| compound | space group | theory | remark | result | experimental value |
|---|---|---|---|---|---|
| AuYGe | P6<sub>3</sub>mc | revPBE | - | volume per atom 21.6 Å³/atom | volume 20.52 Å³/atom (diffraction) |
| filled skutterudite Fe<sub>4</sub>PrP<sub>12</sub> | - | r2SCAN+D3 | - | volume per atom 13.7 Å³/atom | volume 14.03 Å³/atom (diffraction) |
| rutile GeO2 | P42/mnm | rVV10, Reuss's bound, as under hydrostatic pressure | - | bulk modulus 191 GPa | bulk modulus 258 GPa (rutile, K' fixed at 7) |
| Th3P4-type La<sub>3</sub>S<sub>4</sub> | - | HSE06+D3 | - | C<sub>33</sub> 141 GPa; C<sub>44</sub> 38.1 GPa; C<sub>66</sub> 38.1 GPa | - |
| NaBa2Cu3S5 | C2/m | DFT-PBE | - | volume per atom 21.7 Å³/atom | volume 21.35 Å³/atom (293 K, diffraction) |
| Ir3Ge7-type molybdenum antimonide | - | PBE+D3 | - | magnetic moment 0.00 μB per atom | - |
| orthopyroxene-type manganese metagermanate | - | BLYP | in its own antiferromagnetic order | magnetic moment 0.00 μB per atom | - |
| antimony sulfobromide (SbSBr) | Pnma | r2SCAN+D4 | - | calculated band gap 2.01 eV | band gap 2.2 eV (single crystal, photoconductivity spectrum) |
| neodymium(III) telluride (Nd<sub>2</sub>Te<sub>3</sub>) | Pnma | BEEF-vdW | - | volume per atom 33.6 Å³/atom | volume 31.72 Å³/atom (153 K, diffraction) |
| cadmium chloride (CdCl<sub>2</sub>) | R-3m | rev-vdW-DF2 | - | calculated band gap 3.31 eV | band gap 6.4 eV (single crystal, near-normal-incidence reflectance) |
| CuFeS2 | I-42d | revPBE | in its own antiferromagnetic order | magnetic moment 0.00 μB per atom | - |
| bismuth tellurochloride (BiTeCl) | P6<sub>3</sub>mc | r2SCAN, corrected for spin-orbit coupling | - | E<sub>form</sub> -0.62 eV atom⁻¹ | formation enthalpy -165.2 kJ/mol (298 K, from decomposition vapour pressure data) |